| Compound | Space group | Functional | Remark | Result | observed |
|---|---|---|---|---|---|
| CePdAl | P-62m | r²SCAN | the magnetic order is undecided | largest atomic moment 0.91 μB; magnetisation 0.19 T; size of the spin polarisation at Fermi level 47 % | ordered moment = 1.7 μB (for Ce, roughly, on the two thirds of the atoms that order, at a low temperature, by neutron diffraction) |
| Cu2ZnIn2S5 | C2221 | r²SCAN | - | energy of formation -0.7 eV/atom | - |